Simulation summary

compound	space group	theory	enthalpy of formation [eV/atom]	lab value
monoclinic Cd<sub>2</sub>SrCs<sub>2</sub>S<sub>4</sub>	C2/m	r2SCAN+rVV10	-1.4	-
PdPtB	Fdd2	r²SCAN	-0.3	-
monoclinic PtCu<sub>4</sub>O<sub>5</sub>	P2/m	r²SCAN	-0.7	-
orthorhombic Al<sub>2</sub>La<sub>5</sub>	Ibam	r²SCAN	-0.2	-
Mg3RuRh2Ga3	P-62m	r²SCAN	-0.4	-
hexagonal Ni<sub>2</sub>YSi	P6<sub>3</sub>/mmc	r²SCAN	-0.7	-
rhombohedral NpTlNa<sub>2</sub>Cl<sub>6</sub>	R3	r2SCAN+rVV10	-2.1	-
tetragonal Zr<sub>2</sub>EuRaO<sub>6</sub>	P4/mmm	r²SCAN	-3.5	-
tetragonal PbTlRbF<sub>4</sub>	I4mm	r²SCAN	-2.4	-
monoclinic GaLiNaBr<sub>3</sub>	P2<sub>1</sub>/m	r2SCAN+rVV10	-1.3	-
Rb4OIBr	Cmcm	r2SCAN+rVV10	-1.6	-
tetragonal Pd<sub>9</sub>MnV<sub>2</sub>	P4/mmm	r²SCAN	-0.3	-
orthorhombic Fe<sub>6</sub>NbTi<sub>5</sub>	Immm	r²SCAN	-0.2	-
tetragonal In<sub>4</sub>PdZr<sub>5</sub>	P4/mmm	r²SCAN	-0.5	-
tetragonal PdBa<sub>2</sub>O<sub>4</sub>	I4/mmm	r²SCAN	-2.0	-
SrAl2As2	P63/mmc	r²SCAN	-0.8	-
orthorhombic zinc dichloride	Pna2<sub>1</sub>	r2SCAN+rVV10	-1.4	formation enthalpy -415.1 kJ/mol (at 298 K)
rhombohedral TcThCl	R-3m	r2SCAN+rVV10	-1.2	-
Sr3Rh2O9	R-3c	r²SCAN	-1.8	-
tetragonal Pd<sub>2</sub>TaTi	P4/mmm	r²SCAN	-0.4	-
KTa2Cl11	P-1	r2SCAN+rVV10	-1.8	-
trigonal NaInB<sub>2</sub>F<sub>8</sub>	P-3	r²SCAN	-2.9	-
tetragonal Cu<sub>2</sub>AgTeSe<sub>4</sub>	I-42m	r2SCAN+rVV10	0.0	-
MnAu4	Immm	r²SCAN	-0.2	-